Task: estimate the r²SCAN result for NiCoTiScAs2 (#160).
Answer: cell volume per atom 15 Å³/atom

Task: estimate the HSE result for Mg2BN2Cl (#194) (temperature: 300).
Answer: phonon thermal conductivity in the direction of highest conductivity at room temperature from HSE06 Boltzmann transport calculations 11.47 W/mK, isotropic average of κl at room temperature in the absence of isotopic disorder (HSE06 Boltzmann transport calculation) 9.88 W/mK, relative weight of the four-phonon channel in the scattering of phonons that carry heat, from HSE06-based Boltzmann transport at room temperature 24.5 %, phonon mean free path at 50% cumulative lattice thermal conductivity at room temperature (BTE, HSE06) 10.0 nm, κph(300 K) along a from HSE06 Boltzmann transport calculations 11.47 W/mK and κ_lat along the b axis at room temperature from the phonon Boltzmann equation in HSE06 11.47 W/mK

Q: What does r²SCAN give for MgK6Br2Cl6 (#225)?
A: The magnetic moment is 0.0 μB per atom.

Task: estimate the r²SCAN+U result for K4Cu3O5B (#59).
Answer: magnetic moment 0.0 μB per atom

Task: estimate the r²SCAN result for Al8Bi8SrBa15O48 (#160) (remark: the magnetic order is undecided).
Answer: maximum atomic magnetic moment μ_max 0.27 μ_B, saturation magnetic polarisation Js 0.02 T, abs((N_↑ − N_↓)/(N_↑ + N_↓)) at EF 94 % and energy of the lowest non-ferromagnetic order relative to the ferromagnetic state 1 meV per magnetic atom

Task: estimate the r²SCAN+U result for Ni5O7 (#12).
Answer: crystal density 5.62 g/cm3 and decomposition energy ΔEd (compound minus competing phases) 47 meV per atom

Q: What does r²SCAN give for BaPb14Ti16SnO48 (P4mm)?
A: The crystal density is 7.33 g/cm3, the decomposition energy ΔEd (compound minus competing phases) is 11 meV per atom and the cohesive energy of the solid is 5.79 eV per atom.

Experiment gives Ga7Te10 (R32) a volume of 31.10 Å³/atom (diffraction).
Task: estimate the r²SCAN+rVV10 result for Ga7Te10 (#155).
Answer: cell volume per atom 31 Å³/atom

Task: estimate the r²SCAN+rVV10 result for Os3O8 (#65) (remark: the magnetic order is undecided).
Answer: maximum atomic magnetic moment μ_max 0.23 μ_B, saturation magnetic polarisation Js 0.00 T, abs((N_↑ − N_↓)/(N_↑ + N_↓)) at EF 0.00 % and energy of the lowest non-ferromagnetic order relative to the ferromagnetic state -3 meV per magnetic atom

Task: estimate the HSE result for Zn2CaSrO4 (#14).
Answer: computed direct band gap 3.88 eV

Q: What does r²SCAN give for GaZn2PS2 (#36)?
A: The shear modulus G is 41 GPa and the tensile modulus is 104 GPa.

Task: estimate the r²SCAN+U result for MnGe2O6 (#136).
Answer: crystal density 5.87 g/cm3

Q: What does Boltzmann equation in r²SCAN+rVV10 give for Nb3Bi2Te5 (#217) (temperature: 300)?
A: The lattice thermal conductivity (κxx + κyy + κzz)/3 at room temperature (r2SCAN, BTE) is 7.04 W/mK, the smallest principal value of the lattice thermal conductivity tensor at room temperature from the Boltzmann transport equation with r²SCAN is 7.04 W/mK, the anisotropy factor κ_lat(max)/κ_lat(min) at room temperature from the BTE with the r2SCAN meta-GGA is 1.00, the r2SCAN BTE mode-averaged phonon linewidth normalized by frequency at room temperature is 0.57 % and the fractional contribution of intermode tunnelling to κph at room temperature from the phonon Boltzmann equation in r2SCAN is 2.25 %.

Task: estimate the r²SCAN result for LiAlO2 (Pna21).
Answer: shear modulus G 63 GPa and tensile modulus 156 GPa

Q: What does r²SCAN give for ZrMgSb (001) (#129)?
A: The surface energy σ is 0.6 J/m2.

Task: estimate the HSEsol result for SnScCsS4 (#2).
Answer: formation energy from the elements -1.4 eV per atom

Task: estimate the r²SCAN result for Co4Ca (#139).
Answer: crystal density 6.16 g/cm3, decomposition energy ΔEd (compound minus competing phases) 165 meV per atom, cohesive energy of the solid 4.01 eV per atom and density of states at the Fermi energy 0.69 per eV per atom

Q: What does r²SCAN give for Fe2CoTe3 (130) (#44) (remark: may be polar)?
A: The surface energy σ is 0.6 J/m2.

Q: What does Boltzmann equation in PBEsol give for TiRh2MgO6 (#146) (temperature: 300)?
A: The average phonon thermal conductivity at room temperature from Boltzmann transport with the PBEsol functional is 14.81 W/mK, the PBEsol Boltzmann-transport lattice thermal conductivity κl along the lowest-κ direction at room temperature is 13.31 W/mK, the lattice thermal conductivity anisotropy κ_max/κ_min at room temperature (PBEsol, BTE) is 1.34, the average fractional linewidth Γ/ω at room temperature from the phonon BTE with PBEsol force constants is 1.24 % and the fraction of lattice thermal conductivity due to wave-like tunneling at room temperature from the Boltzmann transport equation with PBEsol is 1.63 %.

Q: What does r²SCAN give for Mn8FeGe7N16 (P-4)?
A: The formation energy from the elements is -0.4 eV per atom.

Q: What does r²SCAN+rVV10 give for BiIn2P (#122)?
A: The cell volume per atom is 31 Å³/atom.

Task: estimate the r²SCAN result for Y2Gd2O4TeF2 (#166).
Answer: formation energy from the elements -3.7 eV per atom

Q: What does derived from AMSET without the carriers' screening of phonons (r²SCAN's bands fitted to HSE06's, with spin-orbit coupling), and from the phonons' Boltzmann equation (r²SCAN) give for Al2Ba3Sb4 (#58) (temperature: 300)?
A: The maximum p-type thermoelectric figure of merit at 900 K (κL scaled from 300 K) is 0.59.

Task: estimate the r²SCAN+rVV10 result for KVCl6 (C2/c).
Answer: shear modulus G 10 GPa and tensile modulus 25 GPa